First-principles data

crystal	space group	method	volume per atom [Å3/atom]	experimental value
cubic ZnS	-	rVV10	20.3	volume 19.78 Å³/atom (diffraction)
ErPt3	Pm-3m, cubic	SCAN	16.3	volume 16.63 Å³/atom (diffraction)
BaZnOS	Cmcm, orthorhombic	DFT (r2SCAN)	19.5	volume 19.47 Å³/atom (240 K, diffraction)
pseudo-hollandite TlCr5Se8	-	DFT-LDA	18.4	volume 20.76 Å³/atom (diffraction)
fluorite-type LaH2	Fm-3m	PET-MAD (a learned potential that was trained on r2SCAN), at its own relaxed structure and not DFT's	15.2	volume 15.00 Å³/atom (diffraction)
Rb3Ti3O(PO4)3(P2O7)	Pca21	rVV10	14.1	-
zinc blende BeTe	-	r2SCAN-L	22.6	-
parascandolaite (KMgF3)	-	r2SCAN, at 300 K with vibrations	12.9	volume 12.70 Å³/atom (diffraction)
ScCu2	I4/mmm, tetragonal	BEEF-vdW	15.6	-
TmAu2	I4/mmm, tetragonal	revPBE+D3	19.5	volume 19.69 Å³/atom (diffraction)
chalcopyrite CuGaSe2	I-42d	optB86b-vdW	22.2	volume 21.76 Å³/atom (293 K, diffraction)
BiTeI	P3m1, trigonal	hybrid DFT (HSE06)	41.2	-
Li3Al2	R-3m, rhombohedral	MS2	15.9	-
beta-CdP2	P4_32_12, tetragonal	DFT (PBE)	23.9	volume 23.04 Å³/atom (diffraction)
zinc blende HgSe	F-43m, cubic	DFT-LDA	27.9	volume 28.15 Å³/atom (diffraction)
CsVO3	Pbcm, orthorhombic	SCAN	19.1	volume 19.11 Å³/atom (diffraction)
Mn3Si	Fm-3m, cubic	PET-OMat (a learned potential that was trained on PBE), at its own relaxed structure and not DFT's	11.1	volume 11.71 Å³/atom (diffraction)
La10OSe14	I41/acd	PBE+D3	26.1	volume 26.70 Å³/atom (293 K, diffraction)
K2Mg(CO3)2	R-3m, rhombohedral	r2SCAN0	11.8	-
YInO3	P6_3cm, hexagonal	r2SCANh	13.9	volume 13.86 Å³/atom (diffraction)
Tl4Ta2S11	P-1, triclinic	r2SCAN+D4	26.2	volume 25.74 Å³/atom (diffraction)
Ni2TiSn	Fm-3m, cubic	BEEF-vdW	14.5	volume 14.11 Å³/atom (diffraction)
B1 LaP	-	rVV10	28.2	volume 27.34 Å³/atom (diffraction)
KEuGeS4	P2_1, monoclinic	r2SCAN+D4	25.9	volume 25.33 Å³/atom (167 K, diffraction)
tetragonal Mn2B	I4/mcm, tetragonal	DFT (r2SCAN)	9.2	volume 9.29 Å³/atom (diffraction)
CuV2S4	Fd-3m	optB86b-vdW	16.7	-
Ba3GeS5	Pnma	r2SCAN+D4	27.6	volume 27.49 Å³/atom (296 K, diffraction)
B1 HoN	-	optB88-vdW	14.4	volume 14.44 Å³/atom (diffraction)
cubic Laves phase TaCo2	-	vdW-DF-cx	12.3	volume 12.59 Å³/atom (diffraction)
Bi3O4Cl	C2/c	PBE0	19.3	volume 18.66 Å³/atom (293 K, diffraction)
Ag2GeS3	Cmc21	BEEF-vdW	23.8	volume 22.06 Å³/atom (diffraction)
alpha-Dy	-	optB88-vdW	30.8	volume 31.53 Å³/atom (49 K, diffraction)